At the DFT-r2SCAN level, CuAg$_2$ in P6$_3$/mmc (at the lattice parameters of Pt$_2$Cu) shows a ρλ along the c-axis of 8.370 10⁻¹⁶ Ω m².

According to DFT-PBEsol, Ir$_2$NbTaLa in I-4m2 has a bulk modulus B$_0$ of 165 GPa.

According to DFT-PBEsol, Ba4N2FI in R-3m has an average volume per atom of 26.2 Å3/atom.

At the HSEsol level, GaNiLa in P-6m2 shows a mean density of states in a window of roughly ±0.2 eV centred on E$_F$ of 0.606 states/eV per atom and an avg. Fermi velocity v$_F$ of 5.533 10⁵ m/s.

When unstrained YCuO2 (P63/mmc) is measured, a = 3.522, c = 11.42 Å (powder). According to DFT-r2SCAN, 2H-YCuO2 in P63/mmc (+1.6% uniaxial strain along [0001]) has a unit-cell edge length a of 3.513 Å, a lattice parameter c of 11.51 Å, a density ρ of 4.978 g/cm3, a mean nearest-neighbour (NN) spacing of 1.939 Å, a shortest bond length from Cu to its first coordination sphere of 1.823 Å and a longest center-to-vertex distance in the Cu coordination polyhedron of 1.823 Å.

According to PET-OMat-S (machine-learned potential), MnCd$_4$Se$_2$Te$_3$ in Imm2 (remark: not the ground state) has an average volume per atom of 32.8 Å3/atom.

According to DFT-r2SCAN, Zr$_2$N$_2$O in I4/mmm ((001) in-plane biaxial strain of +1.6%, no out-of-plane cell relaxation) has a mean nearest-neighbour (NN) spacing of 2.060 Å, a shortest bond length from Zr to its first coordination sphere of 1.976 Å and a longest center-to-vertex distance in the Zr coordination polyhedron of 2.187 Å.

At the DFT-HSE06 level, HfCa$_2$Ba$_4$O$_8$ in I4/mmm (remark: doubtful: the cell and its end members may not have kept one structure) shows an E$_{mix}$ (ref. Ba$_6$HfO$_8$ and Ca$_6$HfO$_8$, both Fm-3m) of 113.3 meV atom⁻¹.

Experiment gives MgSiAs2 (I-42d) a band gap of 1.83 eV. According to EV93, chalcopyrite MgSiAs$_2$ has a calculated minimum direct band gap of 1.617 eV.

According to DFT-r2SCAN, Zn$_4$MgS$_3$Te$_2$ in Imm2 (uniaxially strained by -1% along [100]) has a minimum optical phonon frequency ω$_{min}$ at the Γ point (imaginary modes negative) of 41.87 cm-1, an orientationally averaged electronic relative permittivity ε$_r$,∞ of 5.981 and an isotropically averaged refractive index n(λ → ∞) of 2.446.

At the optPBE-vdW level, Ni$_2$Y$_2$Te in P-6m2 shows a mean density of states in a window of roughly ±0.2 eV centred on E$_F$ of 1.178 states/eV per atom, a free-carrier plasma energy averaged over all directions of 2.832 eV, an ab-plane unscreened plasma frequency of 3.079 eV, a c-axis Drude plasma frequency of 2.259 eV, a mean ρ$_0$ × λ over crystal directions of 16.58 10⁻¹⁶ Ω m² and a resistivity–mean free path product in the basal plane of 14.16 10⁻¹⁶ Ω m².

At the DFT-PBEsol level, MgHfN2 in I41/amd shows an average volume per atom of 11.1 Å3/atom.

At the DFT-PBEsol level, MgEu$_4$Ba in P4/mmm shows a magnetic moment of 5.06 Bohr magnetons per atom.

According to DFT-r2SCAN, Al$_2$In$_2$PSb$_3$ in P-4m2 has a minimum optical phonon frequency ω$_{min}$ at the Γ point (imaginary modes negative) of 48.99 cm-1.

At the DFT-PBEsol level, ZnY3N in Pm-3m (on the lattice of MgY3N) shows a mean density of states in a window of roughly ±0.2 eV centred on E$_F$ of 0.949 states/eV per atom, a free-carrier plasma energy averaged over all directions of 2.237 eV and a mean ρ$_0$ × λ over crystal directions of 26.75 10⁻¹⁶ Ω m².

According to DFT-r2SCAN, NbRh2Al3 in P4/mmm has an average volume per atom of 14.4 Å3/atom.